compound	space group	case	expt.	theory	remark	E_f [eV per atom]
Fe6CoNi5	P4/mmm, no. 123	-	-	WC	doubtful: it includes the strain energy of another functional's geometry	-0.05
ScAlO3	R32, no. 155	R3 order with 29% unlike pairs	-	DFT-PBEsol	-	-3.32
BaH2	Fm-3m	-	BaH2 (orthorhombic, Pnma): formation enthalpy = -171.5 kJ/mol (298 K)	DFT-PBEsol	-	-0.50
ZrNbTi2Si4	Pmmm, no. 47	-	-	DFT (LDA)	doubtful: it includes the strain energy of another functional's geometry	-0.55
ordered W0.5Mo0.5Se0.5Te1.5	P3m1, no. 156	-	-	vdW-DF	doubtful: it includes the strain energy of another functional's geometry	-0.02
ordered Ti0.5Zr0.5N	P-6m2, no. 187	-	-	PET-MAD-S 1.6 (machine-learned potential)	-	-1.88
Fe4Pt	R-3m, no. 166	-	-	DFT-PBE	-	-0.07
ordered Ga1.5Al1.5N2As	Pmm2, no. 25	-	-	DFT-r2SCAN	-	-0.65
SrPbZr2O6	Pmm2, no. 25	-	-	DFT-PBEsol	-	-2.97
GeSi2S6	C222	-	-	AM05	doubtful: it includes the strain energy of another functional's geometry	-0.28
TlSnF3	Pm-3m, no. 221	-	-	SevenNet-l3i5 (machine-learned potential)	-	-2.05
InAlSe3	R-3c, no. 167	-	-	PBE+D3(BJ)	doubtful: it includes the strain energy of another functional's geometry	-0.52
WGeSiO6	P2, no. 3	-	-	DFT-r2SCAN	doubtful: it includes the strain energy of another functional's geometry	-2.03
Li2ZrSeO6	R3, no. 146	-	-	TPSS	doubtful: it includes the strain energy of another functional's geometry	-1.88
Sn3Ge2Pb	Imm2, no. 44	-	-	revTPSS	doubtful: it includes the strain energy of another functional's geometry	0.13
SrMgMn2O5	Pmmm, no. 47	-	-	DFT-PBEsol	not the ground state	-2.03
LiInAuSn	F-43m, no. 216	-	-	DFT (LDA)	-	-0.25
TaMoN2	P-6m2, no. 187	-	-	DFT-PBEsol	-	-0.91
SrPbO3	P3m1	-	SrPbO3 (Pnma): formation enthalpy = -949.4 kJ/mol (powder, 298.15 K, isoperibol solution calorimetry in 6M HCl)	DFT-PBEsol	-	-1.67
Ba3Mg2CdB3O9F3	R3	-	-	PBE+D3	-	-2.80
PbBi2Te4	-	isolated sheet	-	DFT-PBE	doubtful: it includes the strain energy of another functional's geometry	-0.27
ThCu2Ge2	I4/mmm, no. 139	-	-	DFT-PBEsol	-	-0.53
ordered VMoGe1.5Si2.5	Amm2, no. 38	-	-	optB88-vdW	-	-0.11
GeBiSbTe4	-	sheet	-	DFT-PBEsol	doubtful: it includes the strain energy of another functional's geometry	-0.11